DFT results

LiRuSb₂O₆ (R3) (on the lattice of LiRuBi2O6) was studied in PBEsol+DMFT, where its long-time d-shell moment in the paramagnet (maximum over sites) equals 0.573 μ_B, its maximum instantaneous local moment of a d shell equals 1.570 μ_B and its mass enhancement m*/m equals 1.470.
Within PBEsol, FrAgCu₂TeSe (Cm) (1 + 1 superlattice) is found to have an average high-frequency dielectric constant of 5.863 and a static refractive index n(0) averaged over directions of 2.421.
In₂GaAsPSb (Cm) (+3.38% shear strain between [100] and [010]) was studied in SOGGA (remark: without LO-TO splitting), where its maximum zone-center phonon frequency (no LO-TO splitting) equals 341 cm-1.
Ti3TaIn2 (P-3m1) was studied in r2SCAN, where its N(E) within ~0.2 eV of E_F equals 0.707 states/eV per atom, its direction-averaged ω_p equals 2.727 eV, its intraband plasma energy for polarisation parallel to the basal plane equals 2.847 eV, its ħω_p,c equals 2.469 eV, its ρ_0λ averaged over transport directions equals 18.72 10⁻¹⁶ Ω m² and its resistivity–mean free path product in the basal plane equals 17.14 10⁻¹⁶ Ω m².
LiLuTe2 (P3m1) was studied in PET-OMat-S (machine-learned potential), where its G_Hill equals 8.86 GPa, its polycrystalline Young's modulus (Hill) equals 24.19 GPa, its elastic tensor component C11 equals 59.11 GPa, its elastic tensor component C12 equals 18.04 GPa, its elastic tensor component C13 equals 17.00 GPa and its elastic tensor component C33 equals 47.41 GPa.
ZrPd₆In (P4/mmm) was studied in r2SCAN, where its N(E) within ~0.2 eV of E_F equals 0.257 states/eV per atom.
Within LDA, Co₂N (Pnnm) is found to have a lowest optical phonon frequency at Γ (imaginary shown as negative) of 117.0 cm-1.
Ti₂Ru₃RhAl₂ (P4/mmm) was studied in PET-OMAD-S (machine-learned potential), where its enthalpy of formation equals -0.9 eV per atom.
Hf₂Si (I4/mcm) was studied in AM05, where its N(E) within ~0.2 eV of E_F equals 0.407 states/eV per atom.
RbIO3 (R3m) was studied in LDA, where its enthalpy of formation equals -1.3 eV per atom.
Within PET-OMat-S (machine-learned potential), AgGa₅S₄Se₄ (P4̄2m) is found to have an incompressibility of 30 GPa.
PtNiAl₂ (I4̄m2) was studied in HSE06 (remark: doubtful: it includes the strain energy of another functional's geometry), where its enthalpy of formation equals -0.9 eV per atom.
Ca₃MgAg₂ (P4/mmm) was studied in HISS, where its theoretical energy band gap equals 0.0 eV.
Within vdW-DF-cx, NaLaLiInCl6 (R3) is found to have an enthalpy of formation of -2.0 eV per atom.
Within r2SCAN+D3(BJ)+SOC, K₂Li₂TiTe₄ (C222) is found to have a theoretical minimum direct band gap of 1.217 eV.
Within LDA, In₂GeBi₂ (C2/m) (on the lattice of In2SnBi2) (remark: doubtful) is found to have a N(E) within ~0.2 eV of E_F of 0.382 states/eV per atom.
Within MACE-MPA-0 (machine-learned potential), InAu₂Sb (Pm) (+1.5% uniaxial strain along [010], other dimensions held) (remark: without LO-TO splitting) is found to have a maximum zone-center phonon frequency (no LO-TO splitting) of 122 cm-1.
Within PBEsol, Cs₂TeI₄ (I4/mmm) is found to have a mean atomic volume of 51 Å^3/atom.
Within G0W0+BSE, CaPb2WO6 (C2/m) is found to have an electron–hole binding energy of the lowest direct excitonic state of 0.447 eV, a lowest bright exciton energy of 2.731 eV and a real part of the complex refractive index at 589 nm with excitonic effects of 2.752.
Within SCAN+rVV10, Sb₂O₂S (P2₁/m) is found to have an enthalpy of formation of -1.0 eV per atom.
YSbO₂S (P3m1) was studied in HSE06, where its mean atomic volume equals 17 Å^3/atom.
Within rMS-RPBEl, InGa₂NAs₂ (Imm2) is found to have a mean atomic volume of 21 Å^3/atom.
TaIrRhZn (I4̄m2) was studied in LDA, where its enthalpy of formation equals -0.6 eV per atom.
Within r2SCAN, ordered Sc₀.₂₅Al₀.₇₅N (Amm2) (at 2 GPa) is found to have a theoretical energy band gap of 3.3 eV.
GaTaO₄ (I4₁md) was studied in r2SCAN, where its conduction-band effective mass equals 0.91 m₀.
Within r2SCAN, Be₂CuAlTe₄ (I4̄2m) is found to have a lowest optical phonon frequency at Γ (imaginary shown as negative) of 79.72 cm-1, an average high-frequency dielectric constant of 7.648, a static refractive index n(0) averaged over directions of 2.765 and an optical anisotropy Δn (n_e − n_o) of 0.006.
Within r2SCAN+SOC, Li2SrTiO4 (I-42m) is found to have a conduction-band effective mass of 2.89 m₀.
Within PBEsol, La₃PS₂ (Immm) is found to have an incompressibility of 86 GPa.
Sr₂GeSe₄ (P2₁/m) was studied in vdW-DF2, where its mean atomic volume equals 31 Å^3/atom. In experiments on Sr2GeSe4 (Ama2), the volume is 28.70 Å³/atom (diffraction).
Within PBEsol, Ta6WPt (I4/mmm) is found to have a N(E) within ~0.2 eV of E_F of 0.565 states/eV per atom, a G_Hill of 92.84 GPa, a polycrystalline Young's modulus (Hill) of 246.4 GPa, an elastic tensor component C11 of 377.4 GPa, an elastic tensor component C12 of 160.7 GPa and an elastic tensor component C13 of 188.6 GPa.
Within PBEsol, Hf₂WCu (P4/mmm) is found to have an incompressibility of 155 GPa.
Within PBEsol, BaPtGa (P63/mmc) (on the lattice of SrPtGa) is found to have a N(E) within ~0.2 eV of E_F of 0.601 states/eV per atom, a direction-averaged ω_p of 4.921 eV, an intraband plasma energy for polarisation parallel to the basal plane of 5.170 eV, a ħω_p,c of 4.381 eV, a ρ_0λ averaged over transport directions of 13.04 10⁻¹⁶ Ω m² and a resistivity–mean free path product in the basal plane of 13.00 10⁻¹⁶ Ω m².